Calculated properties

When α-Ti (P63/mmc) is calculated with DFT (PBE) (remark: doubtful), the mean Fermi velocity is 2.549 10⁵ m/s. When La2Ag2Ti3O10 (I4/mmm) is calculated with DFT-LDA, the calculated smallest direct gap is 1.885 eV. When monoclinic TiSi3O8 (C2/m, No. 12) is calculated with DFT (PBEsol) (remark: without LO-TO splitting), the highest zone-center phonon is 883 cm⁻¹. In experiments on Si3N4 (P63/m), the formation enthalpy is -828 kJ/mol, or -1.226 eV/atom (powder, 298.15 K, fluorine combustion calorimetry). We ran DFT (PBEsol) on β-Si3N4 (P6_3/m, No. 176) (initially P63/m) and found that its formation energy is -1.2 eV per atom. When rhombohedral Cd3Pb (R-3m, No. 166) is calculated with DFT (PBEsol), the density of states within about 0.2 eV of the Fermi level is 0.347 states/eV per atom and the mean Fermi velocity is 10.54 10⁵ m/s. We ran optB88-vdW on zinc-blende Si0.5Ge0.5 ((001) plane strained biaxially by +0.8%) and found that its volume is 22 Å³ per atom. Experimentally, unstrained In0.5Ga0.5P (alloy, F-43m) has a band gap of 1.85 eV (direct). When trigonal ordered In0.5Ga0.5P (P3m1, No. 156) ((0001) plane strained biaxially by +2.4%) is calculated with HSE06@PBE, the calculated band gap is 1.1 eV. We ran DFT (PBE) on monoclinic ordered AlP0.5As0.25Sb0.25 (Cm, No. 8) (same cell size and shape as Ga4P2AsSb) and found that its calculated band gap is 0.8 eV.